Computed values

CsBAsO4F in P213, no. 198 by HSEsol → volume 15.4 Å³ per atom
γ-indium(III) selenide by HSE06+D3 → volume 27.6 Å³ per atom; vs experiment: volume 28.22 Å³/atom (diffraction)
Zn3NiTe5 in P3m1, no. 156 by r2SCAN+rVV10 → volume 26.2 Å³ per atom
CaFe3Ti4O12 in Im-3, no. 204 by r2SCAN+U → volume 10.5 Å³ per atom
FeWO3F3 in R3 by DFT (r2SCAN) → volume 13.3 Å³ per atom
Ni3GaAs3 in Pm by r2SCAN+rVV10 → volume 15.1 Å³ per atom
FePtInO5 in P1, no. 1 by r2SCAN+U → volume 11.2 Å³ per atom
CsWN2 in Fd-3m, no. 227 by DFT (r2SCAN) → volume 20.8 Å³ per atom